[r2SCAN] Cu2MoO6 (#70): V/N = 12 A^3/atom
[r2SCAN] Cu5RuO4 (#11): V/N = 12 A^3/atom
[HSE06] AgCu7Ir8Re8S32 (#121): V/N = 17 A^3/atom
[r2SCAN] Ni2Pd3B (P4332): V/N = 12 A^3/atom
[HSE06] NbSbO4 (#14): V/N = 14 A^3/atom; vs measured: NbSbO4 (Pna21): volume = 13.47 Å³/atom (diffraction)
[r²SCAN+rVV10] ScTaO3S (#2): V/N = 14 A^3/atom
[r²SCAN+rVV10] PdCu2Sb2 (Pmn21): V/N = 19 A^3/atom
[r²SCAN+rVV10] Cu2Sb (P4/nmm), no spin: V/N = 16 A^3/atom; vs measured: Cu2Sb (P4/nmm): volume = 16.28 Å³/atom (diffraction)
[r²SCAN+rVV10] Mg2Ti2Se5 (#15): V/N = 21 A^3/atom
[HSE06] Ba2MgIrO6 (#166): V/N = 14 A^3/atom
[r2SCAN] Ti5NiN (#36): V/N = 14 A^3/atom
[r2SCAN] Ba4Be4Si19 (#218): V/N = 20 A^3/atom